r2SCAN meta-GGA run on Li₂ThN₂ (P-3m1, No. 164) finished: average volume per atom = 13.0 Å³ per atom; vs observed: Li2ThN2 (P-3): volume = 13.11 Å³/atom (diffraction)
r²SCAN+rVV10 run on LiSn₂Te₃ (Immm, No. 71), (105) facet finished: specific surface energy = 0.37 J m⁻²